Calculated properties

We ran HSE12s on a Hf$_{4}$CN$_{3}$(110) slab (space group P4/mmm, no. 123) (d$_{slab}$ = 9.1 Å) and found that its calculated band gap is 0.0 eV.
When a BaCaAs$_{2}$(11-20) slab (space group P-6m2, no. 187) (d$_{slab}$ = 14.2 Å) is calculated with HISS+SOC, the calculated band gap is 0.4 eV.
When the (010) surface of ScHf2Zr3N6 (space group C2/m) (4.8 Å film) is calculated with HISS, the calculated band gap is 0.0 eV.
When a Sc$_{2}$InGa$_{2}$N$_{5}$(100) slab (space group C2/m, no. 12) (d$_{slab}$ = 10.4 Å) is calculated with r2SCAN, the calculated band gap is 0.7 eV.
We ran LDA on a freestanding sheet of HfPt$_{3}$Se$_{8}$ (space group C2/m, no. 12) (thickness of 2 layers) and found that its calculated band gap is 0.3 eV.
When a film with its surfaces parallel to the (110) planes of FeCoZn (≈10 Å thick, Co → Ni substitution at the outermost Co sites) is calculated with HSE06, the calculated band gap is 0.0 eV.
We ran HSE06 on Zr$_{2}$GaC (space group R-3m, no. 166) and found that its calculated band gap is 0.0 eV.
When an Y$_{5}$Cu$_{4}$Al(110) slab (space group P4/mmm, no. 123) (d$_{slab}$ = 9.7 Å) is calculated with HSE06, the calculated band gap is 0.0 eV.
When a film with its surfaces parallel to the (100) planes of Sc$_{5}$SbSe$_{5}$ (thickness: approx. 12 Å, indexing: ordered cell, substitution: Al for outermost Sc) is calculated with r2SCAN, the calculated band gap is 0.0 eV.
We ran HSE06 on SnSi$_{2}$O$_{6}$ (space group C222, no. 21) and found that its calculated band gap is 5.3 eV.
We ran HISS on a MgZn$_{3}$O$_{4}$(100) slab (space group I4/mmm, no. 139) (d$_{slab}$ = 6.4 Å) and found that its calculated band gap is 3.5 eV. As measured, Mg0.25Zn0.75O (alloy, wurtzite, P63mc) has a band gap of 3.8 eV (film, 300 K, optical absorption).
We ran HSE06 on the (001) surface of CoAgCu (space group C2/m) (13.5 Å film) and found that its calculated band gap is 0.0 eV.
When a freestanding sheet of molybdenum ditelluride (space group P-6m2, no. 187) (number of layers: 1) is calculated with HSE12, the calculated band gap is 1.6 eV. Measurements on MoTe2 (phase not stated) find an optical gap of 1.1 eV (monolayer, direct gap).
We ran r²SCAN+D3(BJ) on HfZrTiTe$_{4}$Se$_{2}$ (space group Cm, no. 8) and found that its calculated band gap is 0.0 eV.
When Ir3Co4 (space group R-3m) is calculated with PBEsol, the calculated band gap is 0.0 eV.
When an Ag$_{2}$CrO$_{2}$(10-10) slab (space group P-3m1, no. 164) (d$_{slab}$ = 10.1 Å) is calculated with HSE06, the calculated band gap is 0.0 eV.
When an YbNi$_{2}$Si$_{2}$(100) slab (space group I4/mmm, no. 139) (d$_{slab}$ = 7.8 Å) is calculated with HSE06, the calculated band gap is 0.0 eV.
When Y$_{3}$GaS$_{6}$ (space group Cmc2$_{1}$, no. 36) is calculated with PBEsol, the calculated band gap is 1.9 eV. Experiment gives it a band gap of 2.88 eV (powder, optical absorption edge).
We ran HSE06 on a film with its surfaces parallel to the (110) planes of YAu$_{2}$In (≈7 Å thick, Au → Ag substitution at the outermost Au sites) and found that its calculated band gap is 0.0 eV.
We ran WC on a LaYRuCu(110) slab (space group F-43m, no. 216) (d$_{slab}$ = 9.8 Å) and found that its calculated band gap is 0.0 eV.
We ran LDA on a RhCuSe$_{4}$(100) slab (space group P2/m, no. 10) (d$_{slab}$ = 19.2 Å) and found that its calculated band gap is 0.0 eV.
When a MnAl$_{2}$Ge(001) slab (space group Cmcm, no. 63) (d$_{slab}$ = 3.9 Å) is calculated with PBEsol, the calculated band gap is 0.0 eV.
We ran HSE06 on a Ni$_{2}$AuCu(110) slab (space group P4mm, no. 99) (d$_{slab}$ = 3.8 Å) and found that its calculated band gap is 0.0 eV.
When a CrRh$_{2}$(010) slab (space group Cmcm, no. 63) (d$_{slab}$ = 13.7 Å) is calculated with HSE12s, the calculated band gap is 0.0 eV.
When SrIrSi$_{3}$ (space group Fmm2, no. 42) is calculated with rMS-RPBEl, the calculated band gap is 0.0 eV.
When Mg2La3Au3Sn (space group Amm2) is calculated with HISS, the calculated band gap is 0.0 eV.
We ran HISS on a lanthanum orthoantimonate(001) slab (space group C2/c, no. 15) (d$_{slab}$ = 6.1 Å) and found that its calculated band gap is 4.6 eV.
When In2Ga3As3Sb2 (space group Cm) is calculated with r²SCAN+D3(BJ)-ATM (remark: doubtful: so small a gap may close between the k-points), the calculated band gap is 0.1 eV.
We ran EV93 on a Cr$_{4}$N(010) slab (space group Fdd2, no. 43) (d$_{slab}$ = 4.6 Å) (remark: doubtful) and found that its calculated band gap is 0.0 eV.
When a CoNi$_{4}$Al$_{5}$(100) slab (space group C2/m, no. 12) (d$_{slab}$ = 11.7 Å) is calculated with HSEsol, the calculated band gap is 0.0 eV.
When a freestanding sheet of cadmium bromide (space group P6$_{3}$mc, no. 186) (thickness of 4 layers) is calculated with mTASK, the calculated band gap is 5.2 eV. In experiments on bulk CdBr2 (R-3m), the band gap is 4.5 eV.
When the (110) surface of ScTiCo2 (space group Fm-3m) (8.5 Å film) is calculated with PBEsol, the calculated band gap is 0.0 eV.